DFT results

We ran hybrid DFT (HSE06) on MgEuSb (#139) and found that its net magnetic moment is 2.36 μB/atom.

We ran v2-sregTM on Ga2Co2Se5 (#164) (at 1.5 GPa) and found that its net magnetic moment is 0.22 μB/atom.

We ran HISS on MnFe3B4 (Pmm2) and found that its net magnetic moment is 1.23 μB/atom.

We ran hybrid DFT (HSE06) on V3Ru2Fe2 (C2/m) (spins parallel) and found that its net magnetic moment is 0.28 μB/atom.

When Fe5Co2 (C2/m) is calculated with DFT (LDA), the net magnetic moment is 2.24 μB/atom.

We ran DFT (LDA) on Li2Co5Fe (#139) (-2.4% uniaxial strain along [100]) and found that its net magnetic moment is 1.19 μB/atom.

We ran hybrid DFT (HSE06) on InVSbF6 (#143) (spins up-up-down) and found that its net magnetic moment is 0.11 μB/atom.

We ran DFT (r2SCAN) on Fe2Co3Pt2Ni (Amm2) and found that its net magnetic moment is 1.62 μB/atom.

When Sn5AuMn4 (#123) is calculated with DFT (PBEsol), the net magnetic moment is 1.07 μB/atom.

We ran DFT (PBEsol) on PbCu3O4 (Pc) and found that its net magnetic moment is 0.13 μB/atom.

We ran AM05 on PtCo3 (#139) (-4.5% uniaxial strain along [001], other dimensions held) and found that its net magnetic moment is 1.38 μB/atom.

We ran DFT (PBEsol) on Na2MoF6 (P-31m) (+1.5% biaxial strain in the (10-10) plane, other dimensions held) and found that its net magnetic moment is 0.22 μB/atom.

When NiB2SiO6 (#148) is calculated with AM05, the net magnetic moment is 0.20 μB/atom.

We ran DFT (r2SCAN) on Ru4Ag2CuNi5 (Cm) (Cm order with 33% unlike pairs) and found that its net magnetic moment is 0.92 μB/atom.

When CrLi2Br4 (#12) is calculated with hybrid DFT (HSE06), the net magnetic moment is 0.00 μB/atom.

We ran TPSSh on VBaI4 (#10) (spins up-up-down) and found that its net magnetic moment is 0.17 μB/atom.

We ran HSE12s on Ag3Ni5 (#65) (on the lattice of Ni5Cu3) and found that its net magnetic moment is 0.63 μB/atom.

We ran DFT (PBEsol) on NiCo2Ta (#119) (+1.5% shear strain between [100] and [001]) and found that its net magnetic moment is 0.39 μB/atom.

We ran DFT (r2SCAN) on GaFe8N4 (#87) and found that its net magnetic moment is 0.80 μB/atom.

We ran DFT (LDA) on Co2Ru5 (#12) (spins parallel) and found that its net magnetic moment is 0.38 μB/atom.

We ran DFT (r2SCAN) on NiGe3S4 (#47) (on the lattice of SnGe3S4) and found that its net magnetic moment is 0.24 μB/atom.

We ran DFT (r2SCAN) on Co4Cu2AgIr (#156) and found that its net magnetic moment is 1.05 μB/atom.

We ran hybrid DFT (HSE06) on C18H19I2FeN6O3S2 (#9) and found that its net magnetic moment is 0.10 μB/atom.

We ran MS1 on GaCoNi2O6 (#146) (+3% biaxial strain in the (0001) plane) and found that its net magnetic moment is 0.20 μB/atom.

When RhCoNaF6 (#149) (on the lattice of AgCoRhF6) is calculated with rSCAN, the net magnetic moment is 0.33 μB/atom.

We ran SOGGA11 on CuCo3V2 (#38) and found that its net magnetic moment is 0.19 μB/atom.

When MnLaSbO6 (#149) (at 3 GPa) is calculated with hybrid DFT (HSE06), the net magnetic moment is 0.33 μB/atom.

When FeSc3O6 (#36) (spins ferromagnetic) is calculated with MS0, the net magnetic moment is 0.50 μB/atom.

When VZnInF6 (#149) (spins alternating (0001) planes) is calculated with hybrid DFT (HSE06), the net magnetic moment is 0.00 μB/atom.

Measurements on unstrained PtCo (P4/mmm) find a net moment of 1.2 μB/atom. When PtCo (R-3m) (on the lattice of PtRu) is calculated with DFT (r2SCAN), the net magnetic moment is 1.12 μB/atom.

When NiCoCaGe2 (#119) (-3% biaxial strain in the (001) plane) is calculated with hybrid DFT (HSE06), the net magnetic moment is 0.23 μB/atom.

Experiment gives Pd3Fe (Cu3Au type, Pm-3m) at ambient pressure a saturation moment per atom of 1.09 μB (0 K, ordered state). When L12 Pd3Fe (#221) (at 5 GPa) is calculated with WC, the net magnetic moment is 1.06 μB/atom.